LuAuSi [P63mc] was studied in GGA-PBEsol (remark: without LO-TO splitting), where its top zone-centre optical mode equals 299 1/cm.

La₂PdZnAs₂O₂ [#115] (+1.6% uniaxial strain along [100]) was studied in HSE, where its DOS near EF (about ±0.2 eV) equals 0.346 states/eV per atom, its energy difference ΔE with respect to the unstrained lattice equals 1.614 meV per atom and its uniaxial normal stress (compression negative) equals 1.768 GPa.

CsRbLi₂Zn₂O₄ [#21] (+2% uniaxial strain along [001]) was studied in r²SCAN, where its lowest Γ-point phonon frequency excluding acoustic modes (imaginary reported as negative) equals 46.00 1/cm, its direction-averaged optical dielectric constant equals 3.422 and its n_avg (long-wavelength limit, mean over directions) equals 1.850.

Ba₂ZnWO₆ [#225] was studied in GGA-PBEsol, where its formation energy equals -2.5 eV atom⁻¹.

GeSnS3Te [P3m1] (-1.5% biaxial strain in the (0001) plane) was studied in r²SCAN+rVV10, where its theoretical band gap Eg equals 0.0 eV.

Within GGA-PBEsol, In₃Al₂N₂P₃ [#160] is found to have a cell volume per atom of 19 A^3/atom.

tetradymite-type Sb2SeTe2 [R-3m] (+4.5% shear strain between [1-100] and [0001]) was studied in optPBE-vdW (remark: doubtful: the gap is so narrow that the bands may be crossed or inverted), where its theoretical band gap Eg equals 0.0 eV. Experiment gives unstrained Sb2SeTe2 (R-3m) a band gap of 0.34 eV (296 K, optical transmission).

Within GGA-PBEsol, Ba₄Cd₂BiAsSb₂ [#6] is found to have a formation energy of -0.8 eV atom⁻¹.